{"compound": "boron nitride (BN)", "system": "sheet, +3% biaxial strain in its plane", "method": "HSE06", "ionization energy [eV]": 6.73}
{"compound": "rhombohedral Sb2Se3", "space_group": "R-3m", "method": "LDA", "Voigt–Reuss–Hill shear modulus [GPa]": 29.77, "Hill Young's modulus E_H [GPa]": 74.35, "single-crystal elastic constant C11 [GPa]": 101.5, "single-crystal elastic constant C12 [GPa]": 28.38, "single-crystal elastic constant C13 [GPa]": 32.97, "single-crystal elastic constant C33 [GPa]": 62.07}
{"compound": "Sn₄Ru₆GdLa", "space_group": "P6/mmm, #191", "method": "PBEsol", "formation enthalpy [eV atom⁻¹]": -0.13}
{"compound": "Sn2SbVO6", "space_group": "Pmm2", "system": "on the lattice of Pb2SbVO6", "method": "PBEsol", "net magnetic moment μ [μ_B/atom]": 0.12}
{"compound": "YNi2F8", "space_group": "I-42m", "method": "PBE+U", "volume [Å^3/atom]": 12.1}
{"compound": "SnZrSe₄", "system": "sheet, -0.8% biaxial strain in its plane", "method": "revPBE", "calculated VBM–CBM gap [eV]": 0.00}
{"compound": "antimony trioxide (Sb₂O₃)", "space_group": "P3̄m1, #164", "method": "RPBE", "volume [Å^3/atom]": 14.9, "experimental value": "Sb2O3 (Fd-3m): volume = 17.34 Å³/atom (diffraction)"}
{"compound": "Al₂PAs", "space_group": "Pmn2₁, #31", "method": "PBEsol+D3(BJ)", "calculated minimum direct band gap [eV]": 1.213}
{"compound": "NiCo₂VSi₈", "space_group": "P4/mmm, #123", "system": "at 4 GPa", "method": "PBEsol", "volume [Å^3/atom]": 13.1}
{"compound": "Ge3Si", "space_group": "R-3m", "method": "HSEsol", "calculated minimum direct band gap [eV]": 0.942}
{"compound": "Cs₂ClBr", "space_group": "P4/mmm, #123", "method": "GW (G₀W₀@PBE)", "calculated minimum direct band gap [eV]": 6.666}
{"compound": "Al₂GaInSb₄", "space_group": "Pmm2, #25", "system": "at 1 GPa", "method": "PET-OMAD-S (machine-learned potential)", "volume [Å^3/atom]": 29.6}
{"compound": "Sr2RuNbO6", "space_group": "I4/m", "system": "+1.5% biaxial strain in the (001) plane", "method": "PBEsol+D3(BJ)-ATM", "net magnetic moment μ [μ_B/atom]": 0.10}
{"compound": "In₂CO", "space_group": "P3m1, #156", "method": "PBE", "density [g/cm³]": 6.270, "mean distance to the closest neighbouring atom [Å]": 2.211, "a-axis lattice constant [Å]": 3.701, "lattice parameter c [Å]": 5.751, "mean In-site bond distance (CN = 4) [Å]": 2.235}
{"compound": "Si₃GeSn₂", "space_group": "Imm2, #44", "system": "-2% uniaxial strain along [010]", "method": "PBEsol", "volume [Å^3/atom]": 24.6}
{"compound": "orthorhombic magnesium silicon nitride", "space_group": "Pna2₁, #33", "system": "-1.2% uniaxial strain along [010]", "method": "PBEsol", "volume [Å^3/atom]": 10.6}
{"compound": "SnCu₂Ag", "space_group": "F4̄3m, #216", "method": "revPBE", "formation enthalpy [eV atom⁻¹]": 0.12}
{"compound": "AlNiCoTi", "space_group": "P4mm, #99", "method": "PBEsol", "net magnetic moment μ [μ_B/atom]": 0.18}
{"compound": "In₅P₂As₃", "space_group": "Imm2, #44", "method": "GFN1-xTB (tight binding)", "volume [Å^3/atom]": 27.4}
{"compound": "V₄N", "space_group": "Pm3̄m, #221", "method": "PET-MAD-S 1.6 (machine-learned potential)", "volume [Å^3/atom]": 12.0}
{"compound": "tantalum diselenide (TaSe₂)", "system": "sheet, +1.5% uniaxial strain along a shortest lattice vector", "method": "r2SCAN", "vacuum work function [eV]": 5.56}
{"compound": "GaAl3N4", "space_group": "Cm", "system": "-2.25% biaxial strain in the (001) plane", "method": "MACE-MPA-0+D3(BJ) (machine-learned potential)", "strain energy per atom [meV per atom]": 12.01, "half-trace of the in-plane stress tensor (compression negative) [GPa]": -8.237}
{"compound": "PtS2", "space_group": "Pa-3", "method": "PW91", "volume [Å^3/atom]": 17.1, "experimental value": "PtS2 (P-3m1): volume = 18.26 Å³/atom (diffraction)"}
{"compound": "MoZrN₂", "space_group": "R3̄m, #166", "method": "PBE", "remark": "doubtful: it includes the strain energy of another functional's geometry", "formation enthalpy [eV atom⁻¹]": -0.96}
{"compound": "PbCaTe₂", "space_group": "P4/mmm, #123", "method": "PBE", "formation enthalpy [eV atom⁻¹]": -1.03}
{"compound": "RbLiTa2O6", "space_group": "Amm2", "system": "-3% biaxial strain in the (001) plane", "method": "revPBE", "volume [Å^3/atom]": 12.8}
{"compound": "Hg₄Ni", "space_group": "Im3̄m, #229", "system": "at 1.5 GPa", "method": "PET-OMat-S (machine-learned potential)", "volume [Å^3/atom]": 23.1}
{"compound": "MnSc₂GeTe₅", "space_group": "P3m1, #156", "method": "PBEsol", "net magnetic moment μ [μ_B/atom]": 0.55}
{"compound": "hcp Al", "space_group": "P63/mmc", "system": "+4.5% shear strain between [1-100] and [11-20]", "method": "PBE", "remark": "doubtful", "strain energy per atom [meV per atom]": 3.078}
{"compound": "GeSi₅", "space_group": "I4̄m2, #119", "system": "at 4 GPa", "method": "GFN1-xTB (tight binding)", "remark": "without LO-TO splitting", "highest optical phonon frequency at Γ [cm^-1]": 475}
{"compound": "SnGe₂O₆", "space_group": "C222, #21", "system": "on the lattice of SnSi2O6", "method": "PBE", "calculated VBM–CBM gap [eV]": 2.83}
{"compound": "Pb₂SrBaO₆", "space_group": "P4/mmm, #123", "method": "PBEsol", "remark": "doubtful", "mean density of states in a window of roughly ±0.2 eV centred on E_F [states/eV per atom]": 0.108}